optB88-vdW run on AgAuSe [Cmcm], same cell size and shape as AgAuS (remark: doubtful: it relaxed to a cell whose proportions differ from the given one's by over 8%; without LO-TO splitting) finished: highest-frequency Γ mode without LO–TO splitting = 224 cm-1
DFT (PBE) run on hcp Co [P6_3/mmc], (0001) biaxial strain, ε = +1.6% (remark: without LO-TO splitting) finished: highest-frequency Γ mode without LO–TO splitting = 231 cm-1
PET-OMat-S (machine-learned potential) run on Hf3WO8 [C222] (remark: without LO-TO splitting) finished: highest-frequency Γ mode without LO–TO splitting = 792 cm-1
DFT (PBEsol) run on NbMoN2 [P-6m2], pressure: 2.5 GPa (remark: without LO-TO splitting) finished: highest-frequency Γ mode without LO–TO splitting = 591 cm-1
Stillinger-Weber (force field) run on HgZnTe2 [P3m1] (remark: without LO-TO splitting) finished: highest-frequency Γ mode without LO–TO splitting = 266 cm-1
DFT (PBEsol) run on ordered AlAs0.5Sb0.5 [P-4m2] (remark: without LO-TO splitting) finished: highest-frequency Γ mode without LO–TO splitting = 356 cm-1
GFN1-xTB (tight binding) run on ordered Al0.75In0.25P [P-43m], (001) biaxial strain, ε = -0.5% (remark: without LO-TO splitting) finished: highest-frequency Γ mode without LO–TO splitting = 364 cm-1
rigid-ion Morse (force field) run on ordered Mg0.25Zn0.75O [P-4m2], uniaxial [110] strain of +1.5% (remark: without LO-TO splitting) finished: highest-frequency Γ mode without LO–TO splitting = 670 cm-1
PET-OMAD-S (machine-learned potential) run on SnPb3Se2Te2 [C2/m] (remark: without LO-TO splitting) finished: highest-frequency Γ mode without LO–TO splitting = 120 cm-1
MACE-MPA-0 (machine-learned potential) run on Nb8AsP7 [C2] (remark: without LO-TO splitting) finished: highest-frequency Γ mode without LO–TO splitting = 287 cm-1
rigid-ion Morse (force field) run on ordered Sn0.5Si0.5O2 [Cmmm], (010) biaxial strain, ε = +1% (remark: without LO-TO splitting) finished: highest-frequency Γ mode without LO–TO splitting = 921 cm-1
DFT-LDA run on ordered Ge0.75Si0.25 [P3m1] (remark: without LO-TO splitting) finished: highest-frequency Γ mode without LO–TO splitting = 402 cm-1
DFT (PBEsol) run on L10 NiFe [P4/mmm], +1.6% uniaxial strain along [001] (remark: without LO-TO splitting) finished: highest-frequency Γ mode without LO–TO splitting = 291 cm-1
DFT (PBEsol) run on ZnSe (remark: without LO-TO splitting) finished: highest-frequency Γ mode without LO–TO splitting = 210 cm-1 [experimental value: highest zone-centre phonon = 207 cm⁻¹ (zincblende, Raman scattering)]
SCC-DFTB (tight binding) run on lonsdaleite Si, uniaxial [1-100] strain of -1.2% (remark: without LO-TO splitting) finished: highest-frequency Γ mode without LO–TO splitting = 510 cm-1 [experimental value: unstrained Si (4-layer polytype, P63/mmc): highest zone-centre phonon = 516 cm⁻¹ (powder, Raman at room temperature)]
PET-OMAD-S (machine-learned potential) run on Mg2Cd2S3Se [Cmmm], (010) biaxial strain, ε = +2% (remark: without LO-TO splitting) finished: highest-frequency Γ mode without LO–TO splitting = 280 cm-1